Calculated properties

We ran Tersoff (force field) on GeSi4 in R3m (-1.5% [11-20] uniaxial strain) and found that its volume is 20 Å³/atom.
We ran revPBE on SrCuSb in P6_3/mmc (-1% [0001] uniaxial strain) (remark: doubtful: the gap is so narrow that the bands may be crossed or inverted) and found that its computed band gap is 0.1 eV.
In experiments on unstrained CdTiO3 (R-3), the volume is 11.85 Å³/atom (diffraction). We ran DFT (PBEsol) on rhombohedral cadmium metatitanate ((0001) plane strained biaxially by +2%) and found that its volume is 12 Å³/atom.
When Ge (Ia-3) is measured, the density is 5.846 g/cm³ (δ, cubic, metastable, decompressed from high pressure) and a = 6.932 Å (BC8, 298 K, metastable, recovered from high pressure, powder X-ray diffraction). When germanium-IV is calculated with DFT (PBE), the density is 5.477 g/cm³, the mean distance to the nearest neighbour is 2.481 Å, the lattice constant a is 7.063 Å and the shortest distance from Ge to another atom is 2.481 Å.
When Re2N3F3 in C2 is calculated with DFT (PBEsol), the lattice constant a is 8.514 Å, the lattice constant b is 5.170 Å, the lattice constant c is 4.604 Å, the density is 7.752 g/cm³, the mean distance to the nearest neighbour is 1.857 Å and the β of the conventional cell is 94.68 °.
We ran MACE-MPA-0+D3(BJ) (machine-learned potential) on LiInBr2I2 in P2/m and found that its shear modulus (Hill average) is 8.12 GPa, its Young's modulus (Hill average) is 21.23 GPa and its Poisson's ratio (Hill average) is 0.307.
As measured, unstrained InSb (zinc blende, F-43m) has a highest zone-centre phonon of 180 cm⁻¹ (Raman spectroscopy). We ran PBE+D3 on InSb (indium monoantimonide) (+0.5% [111] uniaxial strain) (remark: without LO-TO splitting) and found that its highest zone-center phonon frequency is 170 cm-1.
When CdIn2Se2Te2 in C2 (-3% uniaxial strain along [100]) is calculated with DFT (PBE), the computed smallest direct gap is 0.561 eV.
We ran DFT (PBE) on Ag2PbGeSe4 in I-4 (+1% uniaxial strain along [110]) (remark: doubtful) and found that its hole mass (harmonic mean over directions) is 0.624 m_e.
We ran DFT (PBEsol) on BeVMn in Ama2 ((001) plane strained biaxially by +1.5%) and found that its volume is 11 Å³/atom.
When NiCu4 in C2/m ((001) plane strained biaxially by -1.5%) is calculated with PET-OMAD-S (machine-learned potential), the energy relative to the unstrained cell is 3.199 meV/atom and the mean in-plane stress, positive in tension is -3.209 GPa.
When W3MoO12 in P4/mmm is calculated with DFT (PBEsol), the formation energy is -2.1 eV/atom.
In experiments on unstrained ZnS (F-43m), the band gap is 3.7 eV (295 K, optical transmission). When zinc-blende ZnS in F-43m (-1.6% uniaxial strain along [001]) is calculated with PBE0@PBE, the computed smallest direct gap is 3.872 eV.
When a sheet of Sc2BiSbSe4Te2 (in-plane εxx = εyy = +2%) is calculated with r2SCAN meta-GGA, the mean electron effective mass is 0.20 m_e.
When GeSi3C4 in Pm is calculated with DFT (PBEsol), the lattice constant a is 6.306 Å, the lattice constant b is 2.728 Å, the lattice constant c is 6.885 Å, the density is 2.910 g/cm³, the mean distance to the nearest neighbour is 1.777 Å and the β of the conventional cell is 99.22 °.
When a sheet of HgSbSe2S is calculated with DFT (PBEsol), the hole mass (harmonic mean over directions) is 0.197 m_e.
We ran PET-OMAD-S (machine-learned potential) on TaPbS2 in P63/mmc and found that its formation energy is -1.0 eV/atom.
We ran r²SCAN+rVV10 on CoNi4Si10 in I4/mmm and found that its volume is 13 Å³/atom.
In the lab, WS2 (R3m) shows a volume of 17.74 Å³/atom (diffraction). We ran r²SCAN+rVV10 on WS2 (tungsten(IV) sulfide) in P-3m1 and found that its volume is 18 Å³/atom.
We ran DFT (PBEsol) on IrMn in C2/m ((001) plane strained biaxially by -1.5%) and found that its lattice constant a is 4.544 Å, its lattice constant b is 2.643 Å, its lattice constant c is 4.498 Å, its density is 16.16 g/cm³, its mean distance to the nearest neighbour is 2.598 Å and its shortest distance from Ir to its first shell of neighbours is 2.598 Å.
When BiVSi2S2 in P4mm is calculated with SevenNet-l3i5 (machine-learned potential), the volume is 18 Å³/atom.
As measured, AuBr (I41/amd) has a volume of 27.85 Å³/atom (diffraction). When AuBr (aurous bromide) in I4_1/amd is calculated with MACE-MPA-0 (machine-learned potential), the volume is 32 Å³/atom.
We ran DFT (PBE) on NaLiTa2O6 in R3 (+1.5% [0001] uniaxial strain) and found that its mean transverse strain is -0.375 %.
Experimentally, Si (Fd-3m) at ambient pressure has a volume of 20.02 Å³/atom (298 K, diffraction). When Si (elemental silicon) (at 1.5 gigapascals) is calculated with Tersoff (force field), the volume is 20 Å³/atom.
We ran WC on antifluorite K2ReCl6 in Fm-3m and found that its net magnetic moment is 0.3 μB/atom.
We ran DFT (PBE) on CsAgO in I4/mmm ((001) plane strained biaxially by +2%) and found that its lowest optical phonon at the zone centre (negative if imaginary) is 34.28 cm⁻¹.
When HfSSe in P3m1 is calculated with HSE06 hybrid DFT, the computed band gap is 1.3 eV.
When Cd2HgZn2S5 in Cm (+0.5% [010] uniaxial strain) is calculated with DFT (PBE), the computed smallest direct gap is 0.910 eV.
We ran DFT (PBEsol) on SrHfZn2 in P4/mmm (-1% uniaxial strain along [001]) and found that its volume is 21 Å³/atom.
Experiment gives HfGeO4 (I41/a) a volume of 10.34 Å³/atom (diffraction). When HfGeO4 (hafnium germanate) in P2_1/m is calculated with DFT (PBE), the volume is 12 Å³/atom.
When CrVTe4 in P2/m is calculated with rev-vdW-DF2, the lattice constant a is 6.199 Å, the lattice constant b is 3.720 Å, the lattice constant c is 6.566 Å, the density is 6.726 g/cm³, the mean distance to the nearest neighbour is 2.691 Å and the β of the conventional cell is 90.35 °.
When SrAl2ZrO6 in P4/mmm is calculated with DFT (PBEsol), the computed smallest direct gap is 2.255 eV.